DFT results

compound; symmetry; system; theory; remark; result; experimental value
Pd2CaPSb; I4mm, No. 107; -; DFT-HSE06; doubtful: it includes the strain energy of another functional's geometry; E_form -0.9 eV/atom; -
AuRb2Cs2I2Cl; P2/m, No. 10; -; DFT-PBEsol; -; bulk elastic modulus 11 GPa; -
PdPtSr2; Fm-3m, No. 225; -; DFT-HSE06; -; computed band gap E_g 0.0 eV; -
RuLaBa2O6; R-3, No. 148; -; DFT-PBEsol; "not the ground state; without LO-TO splitting"; ω_max(Γ) 729 cm-1; -
InV2; I4/mmm, No. 139; uniaxial strain ε = +3% along [001]; DFT-HSE06; -; computed band gap E_g 0.0 eV; -
YLaRb2O4; P2/m, No. 10; -; DFT-PBEsol; -; electron band mass 0.63 m0; -
CsCaLaI6; P312; -; r2SCAN+SOC; doubtful; hole effective mass (harmonic mean over directions) 1.035 m0; -
CuRh2Zr; P4/mmm, No. 123; -; vdW-DF-cx; -; E_form -0.6 eV/atom; -
Ta; Im-3m, No. 229; shear strain of +2.25% between the [110] and [001] directions; EAM (force field); -; "ΔE vs. the undeformed cell 2.489 meV/atom; shearing stress (τ) 1.982 GPa"; -
Ni2ZrP2; P-3m1, No. 164; -; DFT-HSE06; -; computed band gap E_g 0.0 eV; -
InNaAg2Br4; P2/m, No. 10; -; DFT-PBEsol; -; bulk elastic modulus 33 GPa; -
MgZn2Al2O6; R3m; -; r2SCAN+D3(BJ); -; computed band gap E_g 2.9 eV; -
Ni2FeTe4; C2/m, No. 12; P = 7.5 GPa; DFT-r2SCAN; doubtful: the average over energy may be far from the value at the Fermi level itself, and can even change the other way; mean density of states in a window of roughly ±0.2 eV centred on E_F 0.697 states/eV per atom; -
CrB-type VB; Cmcm, No. 63; -; SCAN+rVV10; -; volume per atom 9 Å³/atom; volume 9.16 Å³/atom (295 K, diffraction)
LaAsO4; I4_1/amd, No. 141; -; DFT-r2SCAN; -; volume per atom 15 Å³/atom; -
wurtzite InSb; P6_3mc, No. 186; shear strain of +1.5% between the [0001] and [1-100] directions; DFT-r2SCAN; without LO-TO splitting; ω_max(Γ) 175 cm-1; unstrained InSb (zincblende, F-43m): highest zone-centre phonon 179.6 cm⁻¹ (300 K, polarized micro-Raman)